PbZnSSe [P4/mmm]; LDA; electronic DOS in a window of about ±0.2 eV centered on the Fermi energy 0.227 states/eV per atom; mean Fermi velocity ⟨v$_F$⟩ 6.906 10⁵ m/s
Ba3N [P63/mcm]; r²SCAN+D4; electronic DOS in a window of about ±0.2 eV centered on the Fermi energy 0.697 states/eV per atom
hcp Nb [P63/mmc]; r2SCAN; electronic DOS in a window of about ±0.2 eV centered on the Fermi energy 1.267 states/eV per atom; mean Fermi velocity ⟨v$_F$⟩ 5.287 10⁵ m/s
Pd3Ni3Mn2N2 [P4mm], +1.6% uniaxial strain along [001], other dimensions held; PBE; electronic DOS in a window of about ±0.2 eV centered on the Fermi energy 0.664 states/eV per atom; spin polarization near the Fermi level -42.92 %; highest spin magnetic moment among all atomic sites 4.198 Bohr magnetons; E(ε) − E(0) 2.209 meV/atom; stress along the uniaxial loading direction (positive for tension) 3.581 GPa
PtCoO$_2$ [R$\bar{3}$m]; r2SCAN (remark: doubtful); electronic DOS in a window of about ±0.2 eV centered on the Fermi energy 0.111 states/eV per atom
TiNbCu$_4$ [F$\bar{4}$3m], (001) plane strained biaxially by +3%, remaining dimensions unchanged; PW91; electronic DOS in a window of about ±0.2 eV centered on the Fermi energy 1.705 states/eV per atom
LaMn2Si2 [I4/mmm]; PBE; electronic DOS in a window of about ±0.2 eV centered on the Fermi energy 0.616 states/eV per atom; spin polarization near the Fermi level -14.24 %; highest spin magnetic moment among all atomic sites 1.936 Bohr magnetons; directionally averaged bare plasma frequency 3.257 eV; ω$_p$ (basal plane) 2.627 eV; c-axis Drude plasma frequency 4.244 eV [experimental value: ordered moment = 2.74 μB (for Mn, 4.2 K, neutron powder diffraction)]
MgTaInC [P$\bar{6}$m2]; PBEsol+SOC; electronic DOS in a window of about ±0.2 eV centered on the Fermi energy 0.492 states/eV per atom
NbTiN$_2$ [P4/mmm], (100) biaxial strain, ε = -2%; MS2; electronic DOS in a window of about ±0.2 eV centered on the Fermi energy 0.421 states/eV per atom; mean Fermi velocity ⟨v$_F$⟩ 8.254 10⁵ m/s
Ta$_2$WMo$_2$ [I4mm], (001) biaxial strain, ε = -1.5%; PBEsol; electronic DOS in a window of about ±0.2 eV centered on the Fermi energy 0.492 states/eV per atom; E(ε) − E(0) 12.04 meV/atom; average of the two in-plane principal stresses (tension taken as positive) -7.519 GPa
Hf4NbN5 [Immm]; LDA; electronic DOS in a window of about ±0.2 eV centered on the Fermi energy 0.346 states/eV per atom
Sn2C3Si3 [Cm], +0.75% uniaxial strain along [001]; PBEsol; electronic DOS in a window of about ±0.2 eV centered on the Fermi energy 0.184 states/eV per atom; E(ε) − E(0) 0.553 meV/atom; stress along the uniaxial loading direction (positive for tension) 1.214 GPa
Ag$_2$InVO$_5$ [P4mm]; PBEsol (remark: doubtful); electronic DOS in a window of about ±0.2 eV centered on the Fermi energy 0.203 states/eV per atom
ordered CuS$_{0.5}$Se$_{0.5}$ [P3m1]; PBE; electronic DOS in a window of about ±0.2 eV centered on the Fermi energy 0.812 states/eV per atom
ordered PbSi$_{0.25}$Ge$_{0.75}$ [Pm]; PBE; electronic DOS in a window of about ±0.2 eV centered on the Fermi energy 0.366 states/eV per atom
PtHgIn [P3m1], (0001) biaxial strain, ε = -2.4%; WC; electronic DOS in a window of about ±0.2 eV centered on the Fermi energy 0.404 states/eV per atom